DFT results

CdAgCuGeSe$_{2}$Te$_{2}$ (P1) by DFT-r2SCAN → lattice constant a 6.088 Å, lattice constant b 6.107 Å, lattice constant c 7.234 Å, density 5.830 g/cm³, mean distance to the nearest neighbour 2.512 Å, shortest distance from Ag to its first shell of neighbours 2.623 Å
fluorite-type MgF2 (Fm-3m) by rVV10 → volume 10 Å³/atom; vs experiment: MgF2 (P42/mnm): volume = 10.73 Å³/atom (diffraction)
C6H6Cl6FeO9Ru2 (P-1) by vdW-DF-cx → largest spin moment on one atom 3.525 μB
NiRu$_{8}$ (I4/mmm) by PET-OMat-S (machine-learned potential) → elastic constant C44 216.3 GPa, Poisson's ratio (Hill average) 0.256, longitudinal speed of sound in a polycrystal 6.444 km/s, transverse speed of sound in a polycrystal 3.689 km/s, elastic Debye temperature 512.2 K
TlHgSbBr6 (P312) by vdW-DF3-opt2 → formation energy -0.8 eV/atom
NbCo2Pt (Fm-3m) by PET-OMat-S (machine-learned potential) → formation energy -0.2 eV/atom
RbCaSbI6 (P312) by PBEsol0 → calculated band gap 3.9 eV
CsNa2Cl3 (P-3m1) by DFT-r2SCAN → formation energy -2.1 eV/atom